According to mBEEF, BaSrRu2Te2O12 (C2) has a magnetic moment per atom of 0.22 Bohr magnetons per atom.
According to vdW-DF2, monoclinic Co₄Ir₂Pt (C2) has a magnetic moment per atom of 0.71 Bohr magnetons per atom.
At the hybrid DFT (HSE06) level, the (001) facet of monoclinic gadolinium disulfide (P2₁/c) (film 7.8 angstroms in thickness) shows a magnetic moment per atom of 2.33 Bohr magnetons per atom.
At the DFT (PBEsol) level, the (11-20) facet of trigonal AgAuCoSn₂ (P3m1) (film 8.7 angstroms in thickness) shows a magnetic moment per atom of 0.01 Bohr magnetons per atom.
According to hybrid DFT (HSE06), rhombohedral NiO₃Pt (R-3) (remark: not the ground state) has a magnetic moment per atom of 0.40 Bohr magnetons per atom.
At the optPBE-vdW level, hexagonal Co₃FeY₂ (P6₃/mmc) shows a magnetic moment per atom of 0.68 Bohr magnetons per atom.
At the PBEsol+SOC level, the (100) facet of tetragonal FeIrPt₆ (I4/mmm) (film 3.9 angstroms in thickness) shows a magnetic moment per atom of 0.47 Bohr magnetons per atom.
At the DFT (r2SCAN) level, double perovskite Ba₂CoO₆W shows a magnetic moment per atom of 0.30 Bohr magnetons per atom. In the lab, it shows a saturation moment per atom of 0.21 μB (in a saturating field, 1.6 K, pulsed-field magnetization).
According to DFT (r2SCAN), the (11-20) facet of dhcp iron monohydride (film 3.9 angstroms in thickness) has a magnetic moment per atom of 1.34 Bohr magnetons per atom.
According to hybrid DFT (HSE06), rhombohedral AgCo₂Cu (R-3m) has a magnetic moment per atom of 0.96 Bohr magnetons per atom.
According to HSEsol, a two-dimensional (2D) nanosheet of monoclinic MnPt₂Se₆ (C2/m) (2-layer stack) has a magnetic moment per atom of 0.33 Bohr magnetons per atom.
At the DFT (PBEsol) level, the (100) facet of orthorhombic uranium tetraaluminide (Imma) (film 4.3 angstroms in thickness) (remark: not the ground state) shows a magnetic moment per atom of 0.50 Bohr magnetons per atom.
According to hybrid DFT (HSE06), tetragonal CaFeGe₂Ir (I-4m2) has a magnetic moment per atom of 0.42 Bohr magnetons per atom.
At the HSE12s level, the (10-10) surface of Ag2CrO2 (P-3m1) (10.1 Å film) shows a magnetic moment per atom of 0.58 Bohr magnetons per atom.
According to vdW-DF-C09, a two-dimensional (2D) nanosheet of rhombohedral chromium trichloride (2-layer stack) has a magnetic moment per atom of 0.75 Bohr magnetons per atom.
At the DFT (PBEsol) level, the (11-20) facet of rhombohedral CoCuLa₂O₆ (R-3) (film 5.5 angstroms in thickness) shows a magnetic moment per atom of 0.27 Bohr magnetons per atom.
At the DFT (r2SCAN) level, the (10-11) facet of rhombohedral Co₄Cu (R-3m) (film 8.5 angstroms in thickness) shows a magnetic moment per atom of 1.46 Bohr magnetons per atom.
According to DFT (PBEsol), the (110) surface of Nb5CrMn4 (P4/mmm) (6.4 Å film) has a magnetic moment per atom of 0.49 Bohr magnetons per atom.
At the hybrid DFT (HSE06) level, the (110) surface of HoOH (F-43m) (5.5 Å film) shows a magnetic moment per atom of 1.33 Bohr magnetons per atom.
According to DFT (PBEsol), the (110) surface of Mg2Sc2Co (I4/mmm) (8.8 Å film) has a magnetic moment per atom of 0.00 Bohr magnetons per atom.
At the r²SCAN+rVV10 level, the (11-20) facet of trigonal CCrMoN (P-3m1) (film 5.5 angstroms in thickness) (remark: doubtful) shows a magnetic moment per atom of 0.24 Bohr magnetons per atom.
At the DFT-LDA level, the (100) facet of tetragonal CrHf₂Si₂ (P4/mbm) (film 16.0 angstroms in thickness) shows a magnetic moment per atom of 0.18 Bohr magnetons per atom.
According to r²SCAN+SOC, tetragonal Ge₂Rh₂Sm (I4/mmm) has a magnetic moment per atom of 1.15 Bohr magnetons per atom.
According to DFT (r2SCAN), the (010) facet of rhombohedral ClHNiO (R3m) (film 8.1 angstroms in thickness) has a magnetic moment per atom of 0.50 Bohr magnetons per atom.
At the hybrid DFT (HSE06) level, monoclinic I₃InMn (C2/m) (remark: not the ground state) shows a magnetic moment per atom of 1.00 Bohr magnetons per atom.
At the DFT (r2SCAN) level, Al2MnWO8 (Cmmm) shows a magnetic moment per atom of 0.25 Bohr magnetons per atom.
According to DFT (PBEsol), the (100) facet of orthorhombic perovskite CaO₃V (film 10.6 angstroms in thickness) has a magnetic moment per atom of 0.07 Bohr magnetons per atom.
According to HISS, the (001) facet of monoclinic iron(II) niobate (C2/m) (film 6.0 angstroms in thickness) has a magnetic moment per atom of 0.44 Bohr magnetons per atom.
According to hybrid DFT (HSE06), Co2Pd (P-62m) (remark: doubtful: the cells may be in different spin or electronic states, so their differences needn't come from the stated change) has a magnetic moment per atom of 1.41 Bohr magnetons per atom.
At the DFT-LDA level, Mn3Ga2Al (Cmmm) shows a magnetic moment per atom of 1.22 Bohr magnetons per atom.
At the DFT (PBEsol) level, the (110) facet of orthorhombic FeMnNi₂ (Pmmm) (film 4.0 angstroms in thickness) (remark: not the ground state; doubtful: the cells may differ in a second way, such as a distortion that only some of them made, so their differences needn't come from the stated change) shows a magnetic moment per atom of 1.96 Bohr magnetons per atom.
At the DFT (PBEsol) level, orthorhombic Fe₃Ga₄In₄Ru (Imm2) shows a magnetic moment per atom of 0.25 Bohr magnetons per atom.